Calculated properties

MoReTe4 [P-6m2]
functional: PBE+D3(BJ)
formation enthalpy: 0.0 eV per atom

ilmenite-type lithium tantalate, +5.4% [11$\bar{2}$0]/[0001] shear strain
functional: SevenNet-0 (machine-learned potential)
E$_{strain}$: 1.753 meV per atom
stress in shear: 0.925 GPa

B3 titanium carbide
functional: LDA+SOC
mean atomic volume: 13 Å^3/atom
measured: TiC (Fm-3m): volume = 10.13 Å³/atom (diffraction)

InGa$_{2}$PAs$_{2}$ [P3m1]
functional: r²SCAN
calculated lowest direct bandgap: 0.495 eV

PdSbI [Pca2$_{1}$], (001) biaxial strain, ε = -4.5%
functional: rev-vdW-DF2
calculated E$_{gap}$: 0.0 eV

Ge3Si2C3 [Pm], +2.4% biaxial strain in the (100) plane, other dimensions held
functional: MACE-MPA-0 (machine-learned potential)
E$_{strain}$: 13.39 meV per atom
⟨σ$_{∥}$⟩ (tension positive): 5.934 GPa

ordered Ge$_{0.2}$Si$_{0.8}$C [I$\bar{4}$m2]
functional: PBE
mean atomic volume: 11 Å^3/atom

In$_{2}$ScAlN$_{4}$ [I$\bar{4}$]
functional: WC
calculated lowest direct bandgap: 1.970 eV

ordered Hf$_{0.5}$Zr$_{0.5}$Se$_{2}$, 2D slab
functional: r²SCAN
valence band maximum below the vacuum level: 5.8 eV

Tl$_{2}$BiSbS$_{4}$ [C2/m], +4.5% [100]/[010] shear strain
functional: PBEsol
mean nearest-neighbour distance: 2.824 angstrom
minimum distance from S to its nearest neighbors: 2.745 angstrom
longest center-to-vertex distance in the S coordination polyhedron: 3.225 angstrom

YScO$_{3}$ (yttrium scandate) [R32]
functional: MACE-MPA-0+D3(BJ) (machine-learned potential)
mean atomic volume: 13 Å^3/atom

ScCl$_{3}$ (scandium chloride) [R$\bar{3}$], (0001) biaxial strain, ε = +1.5%
functional: HSE06+D3(BJ)
calculated lowest direct bandgap: 5.383 eV

CdCoO$_{2}$ [Cmmm]
functional: r²SCAN
remark: doubtful
electronic density of states near the Fermi level (within about 0.4 eV): 0.624 states/eV per atom

In$_{3}$PAs$_{2}$ [C222$_{1}$]
functional: PBE0
remark: doubtful: it includes the strain energy of another functional's geometry
E − E(I$\bar{4}$m2 ordering): -1.764 meV per atom

ordered In$_{1.5}$Al$_{0.5}$O$_{3}$ [Cm]
functional: HSE06
calculated lowest direct bandgap: 3.395 eV

NbHfO4 [Cmmm]
functional: PBE
electronic density of states near the Fermi level (within about 0.2 eV): 0.488 states/eV per atom

hexagonal close-packed zinc
functional: TPSS
electronic density of states near the Fermi level (within about 0.2 eV): 0.196 states/eV per atom
Fermi-surface average of v$_{F}$: 14.65 10⁵ m/s

BaCaTi$_{2}$O$_{6}$ [P4/mmm], (001) biaxial strain, ε = +1.5%
functional: rigid-ion Morse (force field)
mean atomic volume: 12 Å^3/atom

NbMnN [I41md]
functional: PET-OMat-S (machine-learned potential)
remark: doubtful: it relaxed to a cell whose proportions differ from the given one's by over 8%
bulk modulus: 122 GPa

CoPd$_{2}$Ni$_{3}$ [C2]
functional: EAM (force field)
VRH shear modulus G: 48.40 GPa
Hill-averaged Young's modulus: 130.9 GPa
Poisson's ratio (Voigt–Reuss–Hill average): 0.352
longitudinal sound speed in the polycrystalline material: 4.633 km s⁻¹
v$_{t}$ (polycrystal): 2.212 km s⁻¹
θ$_{D}$ from the mean sound velocity: 318.9 K

In [I4/mmm], +3.6% biaxial strain in the (001) plane
functional: PW91
electronic density of states near the Fermi level (within about 0.2 eV): 0.505 states/eV per atom
Fermi-surface average of v$_{F}$: 13.61 10⁵ m/s

HfNbCN [P3m1]
functional: PBE
electronic density of states near the Fermi level (within about 0.2 eV): 0.670 states/eV per atom
Fermi-surface average of v$_{F}$: 2.930 10⁵ m/s

ScInGa$_{2}$O$_{6}$ [P$\bar{3}$m1], (10$\bar{1}$0) biaxial strain, ε = -1%
functional: HSE06
calculated E$_{gap}$: 3.9 eV

Cr2SSe [P3m1]
functional: PW91
electronic density of states near the Fermi level (within about 0.2 eV): 0.685 states/eV per atom
Fermi-surface average of v$_{F}$: 2.865 10⁵ m/s
spin polarisation near the Fermi level: 99.99 %
maximum atom-resolved spin moment: 3.430 Bohr magnetons